| Crystal | Symmetry | measured | Functional | Volume [A^3/atom] |
|---|---|---|---|---|
| Bi2Al8O15 | C2/c | - | r2SCAN | 10 |
| ZnGeI4 | Cmcm | - | r2SCAN | 37 |
| Mg3ZnTe4 | Pmn21 | - | r2SCAN+rVV10 | 32 |
| Cs2Cu2TiGeO6 | P21/m | - | r2SCAN | 18 |
| NaNbSe2 | P63/mmc | volume 20.10 Å³/atom (diffraction) | r2SCAN+rVV10 | 20 |
| BaMgPbAs2 | R-3m | - | rev-vdW-DF2 | 29 |
| CsBa2La4Al3Ti2Ta2O22 | P21/c | - | r2SCAN | 13 |
| MgInO(PO4) | Pnma | - | r2SCAN+rVV10 | 12 |